DFT results

Zn2SiO4 [I-42m] by HSE06 → average volume per atom 12.5 Å³ per atom; vs observed: Zn2SiO4 (R-3): volume 12.46 Å³/atom (diffraction)
HgZn2Te3(010) slab [Cc], film thickness 13.2 Å by MACE-MPA-0 (machine-learned potential) → specific surface energy 0.13 J/m^2
Hf5RuRh4, (110) film, thickness ≈ 9 Å by r2SCAN → E_vac − EF 4.13 eV
Ta3NbMo2 [P4/mmm], neutral niobium antisite on the tantalum site (14-fold site), 24-site supercell, all Δμ = 0 relative to the elemental phases by SG4 (remark: doubtful: it includes the strain energy of another functional's geometry) → formation energy 0.05 eV
Cd3ZnSe3Te [R3m], neutral vacancy on the tellurium sublattice, 32-site supercell, all Δμ = 0 relative to the elemental phases by MACE-MPA-0 (machine-learned potential) → formation energy 2.26 eV
La3CrAlS7 [P6_3], chlorine at the sulfur position (site 1 of 3), 1 out of 14 by PBEsol+DMFT → largest persistent d-electron local moment in the paramagnet 4.605 μ_B, maximum equal-time d-shell moment 4.651 μ_B
GdCuO3 [Pnma], (100) surface, 9.4 Å film by PBEsol → specific surface energy 1.03 J/m^2
K7TaAs4 [Pmn2_1] by HSE06 → cell length a 10.28 Å, cell parameter along the b axis 9.190 Å, cell parameter along the c axis 8.368 Å; vs observed: a = 10.173, b = 9.155, c = 8.305 Å (on the paper's own axes)
IrGe [Pnma], (100) surface, 11.1 Å film by HSE06 → theoretical band gap 0.00 eV; vs observed: bulk IrGe (Pnma): band gap 0 eV (a metal, no gap)
LiCaGaF6(11-20) slab [P312], film thickness 7.6 Å by HSE06 → theoretical direct band gap 7.514 eV
NbW3Se7Te [P3m1], Bi substituting for W (site 1 of 3), 1 in 9 by rMS-RPBEl → near-Fermi-level density of states (DOS, window half-width ≈ 0.4 eV) 0.330 states/eV per atom
Hf2WTiO8 [C2], neutral vacancy on the oxygen sublattice (next to 2 Hf and 1 Ti), 36-atom supercell by HSE06 → near-Fermi-level density of states (DOS, window half-width ≈ 0.4 eV) 0.007 states/eV per atom, total magnetization of the cell 6 μ_B, largest local magnetic moment (spin contribution) 0.718 μ_B
Mg14NiSn [Amm2] by PBEsol → near-Fermi-level density of states (DOS, window half-width ≈ 0.4 eV) 0.407 states/eV per atom
Hf3MoRu2 [P4/mmm] by MS-B86bl → near-Fermi-level density of states (DOS, window half-width ≈ 0.2 eV) 0.652 states/eV per atom
Ti2RhPtGa2 [P-6m2] by N12 → E_form -0.85 eV/atom
Pb8Sn2SeS5Te4 [Amm2] by MACE-MPA-0 (machine-learned potential) → highest zone-center phonon frequency of the computed cell 248.1 cm-1
SiGeO4(010) slab [Cmmm], film thickness 9.2 Å by HSE06@PBE → theoretical band gap 3.89 eV
BaLaAgS3 [Cmcm], Cl substituting for S (5-fold site), 1 in 18 by HSE06 (remark: doubtful: it includes the strain energy of another functional's geometry) → substitution energy E_sub 0.62 eV
La2Se3 [R-3c] by r2SCAN → theoretical largest energy gap near the Fermi level 2.712 eV, theoretical energy gap between occupied and unoccupied states 2.712 eV; vs observed: La2Se3 (I-43d): band gap 2.3 eV
K5SrNa2Ag4As4 [P1], near configuration by HSE06 (remark: doubtful: it includes the strain energy of another functional's geometry) → pair association energy (negative favors association) -0.113 eV
CuIn5 [I4/mcm] by PBEsol (remark: without LO-TO splitting) → maximum zone-center phonon frequency (no LO-TO splitting) 139 cm-1
Au4AgSn, (010) film, ~13 Å thick, indexed on the ordered crystal's axes, outermost Au replaced by In by sX-LDA → near-Fermi-level density of states (DOS, window half-width ≈ 0.2 eV) 0.236 states/eV per atom
LaAgOSe [P4/nmm] by LDA → lowest optical-branch frequency at the BZ center (negative for an imaginary mode) 50.86 cm-1
CdZn4STe4 [Cm] by PET-OMAD-S (machine-learned potential) → average volume per atom 27.3 Å³ per atom
Sc3Au2Ga4 [C2/m], (001) surface, 21.9 Å film by HSE06 → E_vac − EF 4.12 eV
MgZn6Ga2(010) slab [Immm], film thickness 3.7 Å by SevenNet-0 (machine-learned potential) → specific surface energy 0.87 J/m^2
BaMg2Ga6 [Immm], strontium at the barium position, 1 out of 4 by r2SCAN+D3(BJ)-ATM → substitution energy E_sub 0.11 eV
TaIr7 [Fm-3m], neutral carbon interstitial defect, 32-atom supercell, Ta-rich conditions by LDA (remark: doubtful: it includes the strain energy of another functional's geometry) → formation energy 1.49 eV
Pt3S3Te2Se [Cm] by r2SCAN+D3(BJ) → E_form -0.43 eV/atom
W2Mo4C5Si [P3m1], vanadium at the tungsten position (6-fold site), 25% V-doped by r2SCAN → near-Fermi-level density of states (DOS, window half-width ≈ 0.4 eV) 0.372 states/eV per atom
La2GaAl5 [Amm2], cadmium at the gallium position, 1 out of 4 by r2SCAN+SOC → substitution energy E_sub 0.77 eV
Ta6Mo5Co [Immm], neutral carbon interstitial defect, 24-atom supercell by LDA → near-Fermi-level density of states (DOS, window half-width ≈ 0.4 eV) 0.633 states/eV per atom